Computed values

alpha-NbO2 [I41/a]
functional: r2SCAN0
computed least direct gap: 2.48 eV

Nb3Se5Cl7 [P21/m], r2SCAN+rVV10 optimized structure
functional: LC-ωPBE
computed least direct gap: 6.99 eV
lab value: band gap = 1.49 eV (monoclinic, 300 K)

Tm2ZnS4 [Pnma]
functional: vdW-DF3-opt2
remark: 4f levels left out
computed least direct gap: 2.24 eV
lab value: band gap = 3.6 eV (olivine type)

Cs2Ba3(P2O7)2 [P212121]
functional: revTPSS
computed least direct gap: 5.19 eV

cubic Cs2KMnF6
functional: rev-vdW-DF2
computed least direct gap: 0.40 eV

RbSn2Br5 [I4/mcm], r2SCAN+rVV10 optimized structure
functional: QSGW
computed least direct gap: 4.88 eV
lab value: band gap = 3.08 eV (powder, diffuse reflectance)

goslarite (ZnSO4·7H2O)
functional: optB88-vdW
computed least direct gap: 4.88 eV

Ba2YInSe5 [Cmc21]
functional: B3LYP
computed least direct gap: 2.39 eV
lab value: band gap = 2.31 eV (powder, diffuse reflectance)

Tl4CdI6 [P4/mnc], r2SCAN+rVV10 optimized structure
functional: r2SCAN0
computed least direct gap: 3.52 eV
lab value: optical gap = 2.8 eV (at an unstated temperature)

Pb7O4(BO3)Br3 [C2/c], single point on the r2SCAN geometry
functional: LC-ωPBE
computed least direct gap: 7.48 eV

K2Mn(SO4)2·2H2O [P-1]
functional: SCAN
computed least direct gap: 3.91 eV

Bi7O5F11 [C2], single point on the r2SCAN geometry
functional: LC-ωPBE
computed least direct gap: 10.39 eV
lab value: band gap = 4.05 eV (UV-vis diffuse reflectance)

ICl [P21/c]
functional: DFT-PBEsol
computed least direct gap: 1.80 eV

δ-AlO(OH) [Pmn21]
functional: hybrid DFT (HSE06)
computed least direct gap: 7.88 eV

BaB6 [Pm-3m], single point on the HSE06 geometry
functional: QSGW with the vertex
computed least direct gap: 0.71 eV

rock-salt SrTe, r2SCAN+rVV10 optimized structure
functional: QSGW with the vertex
computed least direct gap: 4.14 eV
lab value: smallest direct gap = 3.6 eV (optical spectroscopy)